{"formula": "Mn2CoZn", "sg": "P1, #1", "xc": "DFT-r2SCAN", "average volume per atom [Å³ per atom]": 13}
{"formula": "perovskite dysprosium orthochromite", "xc": "r2SCAN+U", "average volume per atom [Å³ per atom]": 11, "experimental value": "volume 10.97 Å³/atom (diffraction)"}
{"formula": "ZnMnGeO4", "sg": "Pnma, #62", "xc": "r2SCAN+U", "average volume per atom [Å³ per atom]": 12}
{"formula": "Mn3RuGaSb5", "sg": "P3m1, #156", "xc": "r2SCAN+rVV10", "average volume per atom [Å³ per atom]": 22}
{"formula": "BaSnMoO6", "sg": "Pc", "xc": "DFT-r2SCAN", "average volume per atom [Å³ per atom]": 15}
{"formula": "Tl2WO6", "sg": "Pbcn, #60", "xc": "r2SCAN+rVV10", "average volume per atom [Å³ per atom]": 13}
{"formula": "Co4Sn", "sg": "I4/m, #87", "xc": "DFT-r2SCAN", "average volume per atom [Å³ per atom]": 13}
{"formula": "In2W2O5", "sg": "P21/c", "xc": "r2SCAN+rVV10", "average volume per atom [Å³ per atom]": 14}
{"formula": "LaRuF7", "sg": "P2/c, #13", "xc": "r2SCAN+rVV10", "average volume per atom [Å³ per atom]": 13}
{"formula": "SmAlSF4", "sg": "Cmcm, #63", "xc": "r2SCAN+rVV10", "average volume per atom [Å³ per atom]": 14}
{"formula": "Ni11S24", "sg": "P2/m, #10", "xc": "DFT-PBEsol", "average volume per atom [Å³ per atom]": 15}
{"formula": "ZrNb2O7", "sg": "Pnna, #52", "xc": "r2SCAN+rVV10", "average volume per atom [Å³ per atom]": 12}